First-principles data

Formula & Space group & Case & Method & Remark & Result & lab value \\
\hline
Pb2HgSeTe2 & P-3m1 & - & PET-OMat-S (machine-learned potential) & doubtful: the cell is unstable against strain in DFT & C11 46.64 GPa; C12 49.80 GPa; C13 35.07 GPa; C33 56.85 GPa; C44 -8.44 GPa & - \\
ZrTiN2 & R-3m & (0001) in-plane biaxial strain of +2% & LDA & - & volume 11 Å3/atom & - \\
h-boron nitride & P6_3/mmc & (0001) in-plane biaxial strain of +1.2% & PBE & - & computed E_g (direct) 3.497 eV & BN (hexagonal (layered), P63/mmc): smallest direct gap 6.42 eV (film, 300 K, photocurrent excitation spectroscopy) \\
BaSc2TiO6 & Imm2 & - & PBE & - & m_e* 3.45 mₑ & - \\
CoNi3Si8 & Pm-3m & -0.8% biaxial strain in the (110) plane & PBEsol & - & density ρ 5.020 g/cm3; mean nearest-neighbor separation 2.298 Å; minimum first-shell coordination distance d_min of Co 2.289 Å; longest center-to-vertex distance in the Co coordination polyhedron 2.300 Å; ε_⊥ (normal to the (110) plane) 0.577 % & - \\
Na2Li2CrO4 & Cmcm & - & PBE+U & - & volume 12 Å3/atom & - \\
In4Te2SeS & Fmm2 & under biaxial strain of +2% in the (010) plane, other dimensions fixed & PBEsol & - & mean nearest-neighbor separation 2.837 Å; minimum first-shell coordination distance d_min of Se 2.643 Å; longest center-to-vertex distance in the Se coordination polyhedron 2.643 Å & - \\
Li16Ta2As8O & R-3 & - & MACE-MPA-0 (machine-learned potential) & without LO-TO splitting & ω_max(Γ) 396 cm⁻¹ & - \\
TaVMoC2 & R3m & - & r²SCAN & - & lattice constant a 3.046 Å; lattice parameter c 21.43 Å; density ρ 10.18 g/cm3; mean nearest-neighbor separation 2.116 Å; minimum first-shell coordination distance d_min of V 2.123 Å; longest center-to-vertex distance in the V coordination polyhedron 2.137 Å & - \\
Ge2Mo3C3Sn2 & P3m1 & - & vdW-DF-cx & - & volume 18 Å3/atom & - \\
Ta2NbSi6 & C222 & (001) in-plane biaxial strain of -0.5% & PBE & - & DOS at the Fermi level 0.360 states/eV per atom; elastic strain energy 0.983 meV atom⁻¹; average in-plane stress (σ_xx + σ_yy)/2 (tensile > 0) -2.088 GPa & - \\
Ru3Ge & Pm-3m & - & PBEsol & doubtful & highest spin magnetic moment among all atomic sites 0.173 μ_B & - \\
rock-salt titanium(IV) carbide & Fm-3m & under biaxial strain of +3% in the (111) plane, other dimensions fixed & PBE & without LO-TO splitting & ω_max(Γ) 460 cm⁻¹ & - \\
Ge3SiO8 & P2/m & -1.6% uniaxial strain along [001] & HSE06@PBE & - & computed band-gap energy 3.7 eV & - \\
SnGe3O8 & P3m1 & fixed SnSi3O8 cell & PBE & - & mean nearest-neighbor separation 1.667 Å; average distance from the Ge site to its 4 nearest neighbors 1.661 Å & - \\
cubic ZrO2 & Fm-3m & - & PBEsol & - & density ρ 6.341 g/cm3; mean nearest-neighbor separation 2.188 Å; lattice constant a 5.054 Å; average distance from the Zr site to its 8 nearest neighbors 2.188 Å & density 5.9 g/cm³ (cubic, stabilised with CaO), a = 5.08 Å (fluorite) \\
InCuO & Cmme & - & rSCAN & doubtful: it includes the strain energy of another functional's geometry & formation energy -0.5 eV per atom & - \\
MgCdCl4 & - & ultrathin sheet, in-plane uniaxial ε = -2%, ⊥ shortest lattice translation & HSE06@PBE & - & computed band-gap energy 5.8 eV & - \\
CdHgTe2 & P3m1 & - & Stillinger-Weber (force field) & - & G_VRH 17.09 GPa; Young's modulus E in the Hill approximation 45.20 GPa; C11 66.61 GPa; C12 31.93 GPa; C13 28.80 GPa; C33 69.60 GPa & - \\
HfSeTe & - & ultrathin sheet, both in-plane lattice constants changed by +1.2% & PET-OMat-S (machine-learned potential) & without LO-TO splitting & ω_max(Γ) 194 cm⁻¹ & - \\
Si5C4Ge & Imm2 & - & WC & - & D(E) averaged from about 0.2 eV below to about 0.2 eV above E_F 0.080 states/eV per atom & - \\
LiCa2Tl & Fm-3m & - & MACE-MPA-0 (machine-learned potential) & - & longitudinal wave speed c_L in a polycrystal 3.353 km s⁻¹; polycrystalline transverse sound velocity 2.056 km s⁻¹; Debye temperature from elastic constants 220.2 K & - \\
SnSiO4 & F-43m & - & PBE & - & volume 23 Å3/atom & - \\
PbSO4 & Pmn21 & - & SevenNet-l3i5 (machine-learned potential) & without LO-TO splitting & ω_max(Γ) 1046 cm⁻¹ & PbSO4 (Pnma): highest zone-centre phonon 1157 cm⁻¹ (Raman) \\
IrPtGe2 & Pmc21 & - & PET-OMAD-S (machine-learned potential) & - & volume 16 Å3/atom & - \\
Hf3ZrCN3 & R3m & - & r²SCAN & - & D(E) averaged from about 0.2 eV below to about 0.2 eV above E_F 0.279 states/eV per atom & - \\
SrAsFeReO6 & R3 & - & PBE & - & volume 13 Å3/atom & - \\
TaNBr & Cmmm & at 6 GPa & HSE06 & - & computed band-gap energy 0.0 eV & - \\
yttrium sesquioxide & R-3c & - & LDA & - & volume 14 Å3/atom & Y2O3 (Ia-3): volume 14.90 Å³/atom (295 K, diffraction) \\
Zn2HgSn & Cm & - & PBEsol & doubtful & mean carrier speed at the Fermi energy 9.594 10⁵ m/s & - \\
Li2TiO3 & C2/c & on the lattice of Li2ZrO3 & PBEsol & without LO-TO splitting & ω_max(Γ) 591 cm⁻¹ & - \\
CuInW2O8 & P2 & - & SevenNet-0 (machine-learned potential) & - & compression modulus 110 GPa & - \\